Calculated properties

Al4Pd5Hf [P4/mmm]
functional: PET-OMat-S (machine-learned potential)
shear modulus (Hill average): 42.44 GPa
Young's modulus (Hill average): 116.1 GPa
elastic constant C11: 165.3 GPa
elastic constant C12: 128.1 GPa
elastic constant C13: 137.9 GPa
elastic constant C33: 184.6 GPa

C5H4N2Se2 [P21/m]
functional: mTASK
calculated band gap: 0.00 eV

Mg4NiPdGe2 [P-6m2]
functional: DFT-PBEsol
density of states within about 0.2 eV of the Fermi level: 0.300 states/eV per atom

AgNa5As2S8 [Pm], +1.5% uniaxial strain along [010]
functional: M06-2X
calculated smallest direct gap: 5.289 eV

BaCuO2 (barium cuprate) [Cmmm]
functional: PET-MAD-S 1.6 (machine-learned potential)
volume: 15.3 Å³ per atom

H3GaNF3 [Aem2]
functional: DFT-r2SCAN
mean electron effective mass: 0.54 electron masses

YSc3Ru6Ni2 [R3m]
functional: DFT-r2SCAN
lattice constant a: 5.125 Å
lattice constant c: 25.20 Å
density: 8.236 g/cm³
mean distance to the nearest neighbour: 2.694 Å

Al4SiO8 [C2/m]
functional: DFT-HSE06
shortest distance from Si to its first shell of neighbours: 1.724 Å
longest distance from Si to its first shell of neighbours: 1.850 Å

Sb4S2TeSeCl4 [Cm]
functional: rev-vdW-DF2
remark: doubtful: it relaxed to a cell whose proportions differ from the given one's by over 8%
volume: 28.1 Å³ per atom

InAgOS [P21/c], on the lattice of AgGaOS
functional: GAM
hole mass (harmonic mean over directions): 2.842 m_e
median energy of the optical transitions: 5.040 eV

Rb3TeO3F3 [R3]
functional: SevenNet-l3i5 (machine-learned potential)
shear modulus (Hill average): 11.66 GPa
Young's modulus (Hill average): 30.97 GPa
elastic constant C11: 47.60 GPa
elastic constant C12: 26.80 GPa
elastic constant C13: 22.67 GPa
elastic constant C33: 34.98 GPa

HgLiFrS2 [I-4m2]
functional: PET-MAD-S 1.6 (machine-learned potential)
remark: without LO-TO splitting
highest zone-center phonon frequency: 285 cm⁻¹

ZnSnO3 (zinc tin trioxide) [P4/mbm]
functional: DFT-PBEsol
extinction coefficient at 193 nm: 1.153

HfV2SSe5 [P3m1]
functional: HSE12
net magnetic moment: 0.23 μB per atom

cubic potassium hexabromotellurate(IV) [Fm-3m]
functional: evGW@r2SCAN
calculated band gap: 3.79 eV
experimental value: K2TeBr6 (P21/c): optical gap 2.17 eV (optical)

Nb3P2 [P4/mbm]
functional: PET-MAD-S 1.6 (machine-learned potential)
volume: 15.4 Å³ per atom

Cu4Mg4LaCa [P-1]
functional: DFT-PBEsol
density: 4.200 g/cm³
mean distance to the nearest neighbour: 2.657 Å
lattice constant a: 5.509 Å
lattice constant b: 6.594 Å
lattice constant c: 6.600 Å
mean distance from the La site to its 6 nearest neighbours: 3.015 Å

Fe2SrS6 [P-31m]
functional: MN12-SX
calculated band gap: 0.00 eV

VLuNO [P4/mmm]
functional: DFT-PBEsol
largest spin moment on one atom: 2.020 μB

Al3InN3Sb [Cm]
functional: AM05
density of states within about 0.2 eV of the Fermi level: 0.213 states/eV per atom

Sn3Y [P4/mmm]
functional: DFT-PBEsol
density: 7.380 g/cm³
mean distance to the nearest neighbour: 3.264 Å
lattice constant a: 4.616 Å
lattice constant c: 4.701 Å
mean distance from the Y site to its 12 nearest neighbours: 3.284 Å

Ag3PS4 (silver orthothiophosphate) [Pmn21]
functional: DFT-PBEsol
volume: 20.6 Å³ per atom
experimental value: volume 21.32 Å³/atom (diffraction)

Zn5Se4Te [I4/mmm]
functional: WC
calculated band gap: 0.00 eV

Cd4ZnSTe4 [Cm]
functional: Stillinger-Weber (force field)
shear modulus (Hill average): 22.15 GPa
Young's modulus (Hill average): 57.60 GPa
Poisson's ratio (Hill average): 0.300
longitudinal speed of sound in a polycrystal: 3.689 km/s
transverse speed of sound in a polycrystal: 1.970 km/s
elastic Debye temperature: 209.1 K